PBEsol gives rhombohedral lithium bismuthate (R-3c, no. 167) a lowest zone-center optical phonon frequency (negative if imaginary) of -169.1 1/cm. PET-OMAD-S+D3(BJ) (machine-learned potential) gives CuAu-ordered In0.5Ga0.5Sb a B0 of 50 GPa. r2SCAN+D3(BJ) gives 4H-silicon carbide a volume of 10.2 Å^3/atom. Experiment gives SiC (24-layer polytype, R3m) a volume of 10.37 Å³/atom (diffraction). HSE06@PBE predicts that triclinic ordered LiAlSi0.5Ge1.5O6 (P1, no. 1) (under uniaxial strain of +1.6% in the [100] direction) has a calculated smallest direct gap of 5.502 eV. PBE predicts that SiO2 (C2) (at 10 GPa) has a volume of 13.5 Å^3/atom. When SiO2 (P3221) at ambient pressure is measured, the volume is 12.56 Å³/atom (diffraction). PBE predicts that orthorhombic CsCdClI2 (Pmmm, no. 47) (biaxial ε∥ = +1%, (010) plane) has a calculated band gap of 1.67 eV. r2SCAN gives orthorhombic Ag5PS4Cl2 (Amm2, no. 38) (under uniaxial strain of +2% in the [001] direction) a directionally averaged hole effective mass (harmonic mean) of 1.286 m0. SevenNet-l3i5 (machine-learned potential) predicts that pyrochlore cadmium pyroantimonate has a ΔHf of -1.35 eV atom⁻¹. SevenNet-0 (machine-learned potential) gives SnGeSi2O8 (Pmmm) (remark: without LO-TO splitting) a highest-frequency Γ mode without LO–TO splitting of 904 1/cm. SevenNet-0 (machine-learned potential) predicts that hexagonal copper indium sulfide (P6_3/mmc, no. 194) has a B0 of 54 GPa. When CuInS2 (chalcopyrite, I-42d) is measured, the bulk modulus is 71.1 GPa. PBEsol predicts that triclinic SrV2P4O14 (P-1, no. 2) (under uniaxial strain of +0.75% in the [010] direction) has a largest atomic spin magnetic moment of 1.870 Bohr magnetons, an E_strain of 0.204 meV per atom and an axial stress under uniaxial loading (tensile positive) of 0.787 GPa. PBE predicts that Zn2HfSnN4 (Pc) (+1.5% uniaxial strain along [010], other dimensions held) has an average nearest-neighbor distance of 2.079 Å, a distance from nitrogen to the closest atom in its first coordination shell of 2.066 Å and a first-shell N bond distance (max.) of 2.116 Å. PBEsol gives cubic ordered Sc0.25In0.75N (Pm-3m, no. 221) a calculated band gap of 0.00 eV. PET-OMAD-S (machine-learned potential) predicts that 8H-zinc(II) sulfide (P6_3mc, no. 186) (under uniaxial strain of +3% in the [0001] direction) has an E_strain of 6.391 meV per atom and an axial stress under uniaxial loading (tensile positive) of 3.584 GPa. PBE predicts that hexagonal Cr2W3N5 (P-6m2, no. 187) has a density of states within about 0.2 eV of the Fermi energy of 0.666 states/eV per atom. r2SCAN gives TiPtAl2 (Fm-3m) (on the lattice of TiNiAl2) a B0 of 205 GPa.